Crystal & Space group & Method & Remark & Volume [Å3/atom] & lab value \\
\hline
Ti4Ni3Ag5Al4 & P-43m & EAM (force field) & - & 17 & - \\
potassium hexabromoosmate (K2OsBr6) & C2/m, monoclinic & DFT-PBEsol & - & 30 & K2OsBr6 (Fm-3m): volume = 30.35 Å³/atom (diffraction) \\
La4 Ru1 Zn2 & C2/m, monoclinic & DFT-r2SCAN & - & 26 & - \\
Cl2 F2 Fr2 Hg1 & I4/mmm, tetragonal & DFT-PBEsol & - & 28 & - \\
Co1 Hf1 In1 Ni1 & F-43m, cubic & DFT (LDA) & doubtful & 14 & - \\
Ba1 Ir1 O1 S1 & P21/m, monoclinic & DFT-PBEsol & - & 20 & - \\
Rh3 Ta1 & R-3m, rhombohedral & DFT-HSE06 & - & 14 & Rh3 Ta1 (Pm-3m): volume = 14.38 Å³/atom (diffraction) \\
Ba2Mn2CoNiP4 & C222 & DFT (LDA) & - & 17 & - \\
K2MoO2S2 & C2/c & DFT-HSE06 & - & 24 & - \\
Co2 Fe2 Ni1 Pt1 & P-3m1, trigonal & MACE-MPA-0 (machine-learned potential) & - & 12 & - \\
Ag1 Mo1 Zr6 & C2/m, monoclinic & PET-OMat-S (machine-learned potential) & - & 21 & - \\
Ir1 Pb1 & Cmcm, orthorhombic & DFT-r2SCAN & - & 21 & Ir1 Pb1 (P63/mmc): volume = 19.21 Å³/atom (diffraction) \\
TaPd5Ag2 & Fmmm & DFT-r2SCAN & - & 16 & - \\
As6 Cs1 Na15 Rb2 & P31m, trigonal & PET-OMAD-S+D3(BJ) (machine-learned potential) & - & 26 & - \\
Bi1 S3 Sb3 Te3 & Pm, monoclinic & rVV10 & - & 31 & - \\
Ag1 Au3 In1 & C2/c, monoclinic & DFT-HSE06 & - & 18 & - \\
Lu1 O3 Y1 & R3c, rhombohedral & DFT-HSE06 & - & 14 & - \\
C2 Hf3 Sn2 Zr1 & P3m1, trigonal & DFT-r2SCAN & - & 18 & - \\
SnGeSe4 & P21/m & rev-vdW-DF2 & - & 24 & - \\
Br2 Li4 O1 & I4/mmm, tetragonal & DFT-HSE06 & - & 15 & - \\
Pd2 Sn1 & P-62m, hexagonal & DFT-PBEsol & - & 17 & - \\
Mn3 Rh2 Se8 & C2/m, monoclinic & DFT-HSE06 & not the ground state & 22 & - \\
ordered Ta0.5Nb0.5W & P4mm, tetragonal & DFT-r2SCAN & - & 17 & - \\
Au3 Ca8 Pd3 Zn2 & Fmm2, orthorhombic & r2SCAN+rVV10 & - & 24 & - \\
Mo6 Nb2 W1 & C2/m, monoclinic & MACE-MPA-0 (machine-learned potential) & - & 16 & - \\
As3 Cu1 Ge2 & Cc, monoclinic & HSEsol & - & 21 & - \\
Pt2AuAg3 & P-3m1 & DFT-PBEsol & - & 16 & - \\
Ni3 Ru4 & C2/m, monoclinic & r2SCAN+rVV10 & - & 12 & - \\
As1 Ga5 In1 N1 P4 & R3, rhombohedral & DFT-HSE06 & - & 20 & - \\
Br1 La1 O2 Sn1 & Fmm2, orthorhombic & DFT-HSE06 & - & 20 & - \\
magnesium hafnate (MgHfO3) & R-3, rhombohedral & TM & - & 11 & - \\
Co2 Pd1 Sn4 & P-1, triclinic & DFT-HSE06 & - & 18 & - \\